- YAu₂Sn (Fm3̄m): r²SCAN density of states within about 0.4 eV of the Fermi level 0.323 states/eV per atom
- Tb₂O₃ (P3̄m1): SevenNet-0 (machine-learned potential) volume 14.0 Å³/atom; vs experiment: Tb2O3 (C2/m): volume 14.19 Å³/atom (diffraction)
- TiPdCuIn (F-43m): GGA-PBEsol lowest optical phonon at the zone centre (negative if imaginary) 117.0 cm⁻¹
- TiRuRhAl (F4̄3m), (110) biaxial strain, ε = -2.4%: r²SCAN density of states within about 0.2 eV of the Fermi level 0.042 states/eV per atom, energy relative to the unstrained cell 24.77 meV/atom, mean in-plane stress, positive in tension -12.12 GPa